Calculated properties

## MgPt2Sn3 (Pn-3m)
DFT-r2SCAN results
bulk modulus: 111 GPa

## La₅W₂O₁₂ (C2/m)
r2SCAN+U results
bulk modulus: 150 GPa

## HfCu₂Si₂ (Cmcm)
DFT-r2SCAN results
bulk modulus: 142 GPa

## Sc₄Ti₃WN₈ (R3̄m)
DFT-r2SCAN results
bulk modulus: 265 GPa

## Hf2Zr2MoC5 (C2/m)
DFT-r2SCAN results
bulk modulus: 258 GPa

## Li₂VF₆ (Pnma)
r2SCAN+rVV10 results
bulk modulus: 34 GPa

## Rb₂LiAlF₆ (Fm3̄m)
DFT-r2SCAN results
bulk modulus: 51 GPa

## SrZrRu₃Sn₂ (P4/nmm)
r2SCAN+rVV10 results
bulk modulus: 98 GPa

## SrScHf₂N₄ (C2/m)
DFT-r2SCAN results
bulk modulus: 188 GPa

## BaAlSi (P6̄m2)
DFT-r2SCAN results
bulk modulus: 52 GPa

## PbSb2O6-type SrSb₂O₆ (P3̄1m)
DFT-r2SCAN results
bulk modulus: 102 GPa

## Hf₅NbS₈ (Pm)
DFT-r2SCAN results
bulk modulus: 82 GPa

## Sc₂MoSi₂ (P4/mbm)
DFT-r2SCAN results
bulk modulus: 134 GPa

## Mg5Rh4Hg2 (I4/mmm)
DFT-r2SCAN results
bulk modulus: 91 GPa

## NaPtGa₂ (R3̄m)
DFT-r2SCAN results
bulk modulus: 40 GPa

## Ra₃(AsO₄)₂ (P3̄)
DFT-r2SCAN results
bulk modulus: 51 GPa

## NaLiGeWN₄ (I4̄)
DFT-r2SCAN results
bulk modulus: 106 GPa

## ScTaCo₂Sb₂ (I4̄2d)
DFT-r2SCAN results
bulk modulus: 149 GPa

## BaLaZr3Os2SnS (P4/nmm)
DFT-r2SCAN results
bulk modulus: 84 GPa

## BaZr₄Tc₃Bi (P4/nmm)
DFT-r2SCAN results
bulk modulus: 62 GPa

## GaAsSe (Pbam)
DFT-r2SCAN results
bulk modulus: 17 GPa

## BaScGa (P6̄2m)
DFT-PBEsol results
bulk modulus: 36 GPa

## Co5Pt7 (Cm)
DFT-r2SCAN results
bulk modulus: 221 GPa

## CaFe₂O₄ (Pnma)
r2SCAN+U results
bulk modulus: 179 GPa
experiment: bulk modulus = 159 GPa (single crystal, single-crystal X-ray diffraction under pressure)